DFT-r2SCAN gives Li$_{3}$Sc$_{3}$Mo$_{4}$S$_{14}$ (P1) an average volume per atom of 19.6 Å3/atom. r²SCAN+U predicts that BaMn$_{2}$O$_{3}$ (Immm) has an average volume per atom of 14.2 Å3/atom. Measurements on it find a volume of 14.23 Å³/atom (diffraction). DFT-r2SCAN predicts that ScNb$_{5}$C$_{6}$ (P4/mmm) has an average volume per atom of 11.4 Å3/atom. DFT-r2SCAN predicts that B$_{2}$P$_{2}$O$_{7}$F$_{2}$ (P-3) has an average volume per atom of 11.0 Å3/atom. DFT-r2SCAN gives ordered Mg$_{0.5}$Zn$_{0.5}$CoIn$_{2}$ (Pnnm) an average volume per atom of 19.1 Å3/atom. DFT-r2SCAN gives Na$_{5}$Te (Pmmn) an average volume per atom of 33.3 Å3/atom. DFT-r2SCAN gives WSb$_{2}$O$_{6}$ (Cmce) (spin-restricted) an average volume per atom of 14.3 Å3/atom. Experiment gives WSb2O6 (P-1) a volume of 14.04 Å³/atom (295 K, diffraction). DFT-HSE06 gives CsTl$_{4}$Al$_{5}$HfGe$_{4}$O$_{20}$ (P-4) an average volume per atom of 19.3 Å3/atom.